Calculated properties

Calculations on WC-type NNb with PBE yield a volume of 10.9 A^3/atom. When NNb (P-6m2) is measured, the volume is 10.44 Å³/atom (diffraction).
Calculations on ordered HfTa0.5Nb0.5N2 [P2/m, no. 10] (at 8 GPa) with PBE yield a volume of 11.0 A^3/atom.